First-principles data

Q: What does HSE06@PBE give for PbSi3C4 in Cm?
A: The theoretical smallest direct gap is 2.505 eV.

Q: What does PBE give for ZrTi3O8 in C222 (remark: doubtful)?
A: The hole mass (harmonic mean over directions) is 2.585 m_e.

Q: What does WC give for a sheet of FeSe (-0.8% biaxial strain in its plane) (remark: doubtful)?
A: The theoretical band gap is 0.00 eV.

Task: estimate the HSE06@PBE result for Li2GeWO6 in R-3 (+3.6% biaxial strain in the (10-10) plane).
Answer: theoretical smallest direct gap 4.297 eV

Task: estimate the MACE-MPA-0 (machine-learned potential) result for Ti3N2O3 in Cmc2_1.
Answer: volume 11.9 Å³/atom

Q: What does r²SCAN give for Hf2CN in P4/mmm (+3% biaxial strain in the (100) plane, other dimensions held)?
A: The density of states within about 0.2 eV of the Fermi level is 0.224 states/eV per atom and the mean Fermi velocity is 9.085 10⁵ m/s.

Q: What does PBEsol give for 3C-silver (remark: doubtful)?
A: The mean distance to the nearest neighbour is 2.864 Å and the mean distance from the Ag site to its 12 nearest neighbours is 2.864 Å.

Task: estimate the PBE result for hexagonal hafnium diboride.
Answer: resistivity times mean free path, ρλ (in the basal plane) 21.03 10⁻¹⁶ Ω m², resistivity times mean free path, ρλ (along c) 22.56 10⁻¹⁶ Ω m², Poisson's ratio (Hill average) 0.137, longitudinal speed of sound in a polycrystal 7.200 km/s, transverse speed of sound in a polycrystal 4.671 km/s and elastic Debye temperature 709.4 K
In the lab, it shows a Poisson's ratio of 0.12 (298 K) and a Debye temperature of 550 K.

Task: estimate the MACE-MPA-0 (machine-learned potential) result for ZrReSi in P-62m.
Answer: formation energy -0.76 eV/atom

Q: What does MACE-MPA-0 (machine-learned potential) give for BeZnS2 in P3m1?
A: The shear modulus (Hill average) is 39.08 GPa, the Young's modulus (Hill average) is 100.7 GPa, the elastic constant C11 is 128.9 GPa, the elastic constant C12 is 53.54 GPa, the elastic constant C13 is 42.70 GPa and the elastic constant C33 is 183.5 GPa.

Q: What does GW (G0W0 from LDA) give for TiO2 in P42/nmc?
A: The theoretical smallest direct gap is 3.956 eV.
Experiment gives TiO2 (anatase, I41/amd) a smallest direct gap of 3.5 eV.

Task: estimate the WC result for hexagonal cadmium telluride.
Answer: electron effective mass 0.06 m_e
As measured, CdTe (zincblende, F-43m) has an electron mass of 0.1 m_e (300 K).

Q: What does PET-OMat-S (machine-learned potential) give for LiFeAs in P4/nmm (+1.5% uniaxial strain along [001])?
A: The energy relative to the unstrained cell is 0.715 meV/atom and the uniaxial stress, positive in tension is 0.965 GPa.

Task: estimate the PBE result for Mo2Fe21C6 in Fm-3m.
Answer: largest spin moment on one atom 2.500 μB

Q: What does r²SCAN give for Sc4AsN3 in Cm?
A: The density is 3.592 g/cm³, the mean distance to the nearest neighbour is 2.168 Å, the lattice constant a is 12.13 Å, the lattice constant b is 3.855 Å, the lattice constant c is 7.362 Å and the β of the conventional cell is 127.2 °.

Task: estimate the PBEsol result for CuPt-ordered InGaSb2 (+1.5% biaxial strain in the (0001) plane, other dimensions held).
Answer: mean distance to the nearest neighbour 2.718 Å, shortest distance from In to its first shell of neighbours 2.805 Å and longest distance from In to its first shell of neighbours 2.836 Å

Task: estimate the PBE result for NbTaN2 in P-3m1 (on the lattice of HfTaN2) (remark: doubtful: the average over energy may be far from the value at the Fermi level itself, and can even change the other way).
Answer: density of states within about 0.2 eV of the Fermi level 0.363 states/eV per atom

Q: What does PBEsol give for TiTa2NbCo8 in R3m?
A: The density of states within about 0.4 eV of the Fermi level is 1.411 states/eV per atom, the spin polarisation near the Fermi level is -6.03 % and the largest spin moment on one atom is 0.221 μB.

Task: estimate the r²SCAN result for hexagonal zinc sulphide.
Answer: lowest optical phonon at the zone centre (negative if imaginary) 73.07 cm⁻¹

Q: What does PBEsol give for HfVN2 in P4/mmm (no spin)?
A: The lattice constant a is 3.060 Å, the lattice constant c is 4.316 Å, the density is 10.58 g/cm³ and the mean distance to the nearest neighbour is 2.158 Å.

Q: What does r²SCAN give for KLuS2 (potassium lutetium sulfide) in R-3m?
A: The volume is 24.7 Å³/atom.
Experiment gives it a volume of 24.61 Å³/atom (301 K, diffraction).

Task: estimate the PET-OMat-S (machine-learned potential) result for Fe6CoPd in Amm2.
Answer: bulk modulus 171 GPa

Task: estimate the PBE result for MgZnSiGeO6 in R3 (-3% biaxial strain in the (0001) plane).
Answer: mean in-plane stress, positive in tension -15.52 GPa

Task: estimate the HSE06 result for Zn5Se4Te in I-4m2 (+4.5% shear strain between [110] and [001]).
Answer: theoretical band gap 1.99 eV

Task: estimate the rev-vdW-DF2 result for PbGe2C in P3m1.
Answer: volume 19.6 Å³/atom

Q: What does PET-MAD-S 1.6 (machine-learned potential) give for ScInN2 in R-3m (+1.6% uniaxial strain along [0001])?
A: The volume is 12.0 Å³/atom.

Q: What does vdW-DF-cx give for a 2D sheet of PbFI (-1.5% biaxial strain in its plane)?
A: The ionization potential is 6.42 eV.

Task: estimate the SevenNet-l3i5 (machine-learned potential) result for fcc potassium.
Answer: energy relative to the bcc structure -4.73 meV/atom

Q: What does PET-OMAD-S (machine-learned potential) give for PbMg2SeTe2 in Imm2?
A: The formation energy is -0.65 eV/atom.

Q: What does PBEsol give for HfZrTi2O8 in I-4m2?
A: The formation energy is -3.28 eV/atom.

Task: estimate the PBEsol result for corundum-type In2O3 in R-3c.
Answer: electron effective mass 0.13 m_e
In the lab, In2O3 (Ia-3) shows an electron mass of 0.3 m_e (crystalline).

Task: estimate the PBE+D3(BJ) result for WMo3S8 in Imm2.
Answer: volume 17.3 Å³/atom